Calculated properties

MoRh (No. 123); r²SCAN+rVV10; electronic density of states near the Fermi level (within about 0.2 eV): 0.499 states/eV per atom; mean magnitude of the group velocity on the Fermi surface: 7.455 10⁵ m/s; unscreened plasma energy averaged over polarisation directions: 7.541 eV; basal-plane Drude plasma energy ħω_p: 7.727 eV; ωp ∥ c: 7.155 eV; direction-averaged ρλ: 7.238 10⁻¹⁶ Ω m²
zincblende cadmium(II) selenide (No. 216), +2% [110] uniaxial strain, lateral dimensions fixed; M08-HX; computed minimum direct energy gap: 3.658 eV [experiment: unstrained CdSe (sphalerite, F-43m): band gap 1.7 eV (300 K, direct)]
SrMg4Sc (No. 216), +0.8% [110] uniaxial strain; AM05; electronic density of states near the Fermi level (within about 0.2 eV): 0.889 states/eV per atom; E_strain: 0.281 meV per atom; uniaxial stress (+ tensile, − compressive): 0.428 GPa
BaMg3La2 (No. 123); AM05; lowest zone-center optical phonon frequency (negative if imaginary): 61.80 cm^-1
α-lithia, (110)-plane biaxial strain: +2.4%; r²SCAN+D3(BJ)-ATM; ε(0): 7.3 [experiment: unstrained Li2O (Fm-3m): static permittivity 8.8 (polycrystal, 298 K)]
LaPtIn3 (I4mm); MACE-MPA-0 (machine-learned potential); lowest zone-center optical phonon frequency (negative if imaginary): 37.43 cm^-1
BaMgCu2 (No. 166); SOGGA; cell volume per atom: 23.7 Å³/atom
In2SnCl2Br2 (No. 12); rVV10; bulk modulus B: 23 GPa
BaSrO4 (No. 65), (100) biaxial strain, ε∥ = +1%, ε⊥ = 0; PBEsol+D3; E_strain: 1.936 meV per atom; mean in-plane stress σ∥ (positive = tensile): 1.987 GPa
At2Br (No. 5); r²SCAN+D3(BJ); cell volume per atom: 42.9 Å³/atom
Cu2ZnSnS4 (I-4), -4.5% uniaxial strain along [001], other dimensions held; B1WC; computed minimum direct energy gap: 1.280 eV
MgZn3SSe3 (No. 156); GGA-PBEsol; computed minimum direct energy gap: 1.543 eV
CdHg5Te6 (No. 156), +1.6% [0001] uniaxial strain; DFT-LDA; E_strain: 1.470 meV per atom; uniaxial stress (+ tensile, − compressive): 0.894 GPa
RbLiCdS2 (I-4m2); DD-PBE0; computed Eg: 3.48 eV
Hg4BeSeTe4 (No. 160); GGA-PBEsol; cell volume per atom: 30.8 Å³/atom
NiCuSb2 (No. 164); HISS; cell volume per atom: 18.1 Å³/atom [experiment: volume 18.26 Å³/atom (diffraction)]
Eu2Pd3 (No. 71); MACE-MPA-0 (machine-learned potential); isotropic shear modulus μ (Hill approximation): 24.91 GPa; Hill-averaged Young's modulus: 66.30 GPa; Hill-averaged Poisson ratio: 0.331; longitudinal sound speed in the polycrystalline material: 3.321 km/s; speed of sound (shear waves, polycrystal): 1.670 km/s; Debye temperature ΘD from the average sound velocity: 195.6 K
VCoSi (No. 189); r²SCAN+SOC; electronic density of states near the Fermi level (within about 0.2 eV): 0.773 states/eV per atom; largest local magnetic moment (spin contribution): 0.856 μB; largest orbital moment magnitude on any atom: 0.017 μB
PbMg4Te3Se2 (C2/m); r2SCAN meta-GGA; hole conductivity effective mass (directional harmonic mean): 0.430 m_e; highest Gamma-point phonon wavenumber of the calculated cell: 244.0 cm^-1
Pd2B (No. 58), +1% [001] uniaxial strain; HSE06 hybrid DFT (remark: without LO-TO splitting); highest optical phonon frequency at Γ: 569 cm^-1
Zr3TeSe5 (No. 157); HSE12s; computed minimum direct energy gap: 1.549 eV
La4N2S3 (No. 15), +3% [010] uniaxial strain, lateral dimensions fixed; r2SCAN meta-GGA; lowest zone-center optical phonon frequency (negative if imaginary): 65.19 cm^-1; ε∞ (isotropic average): 6.217; n_avg (long-wavelength limit, mean over directions): 2.493
InAl2NP2 (No. 119), [100], [001] shear strain component = +0.75%; PET-OMAD-S (machine-learned potential); E_strain: -0.104 meV per atom; shearing stress (τ): 0.119 GPa
YScCu2 (No. 123); GGA-PBEsol; bulk modulus B: 86 GPa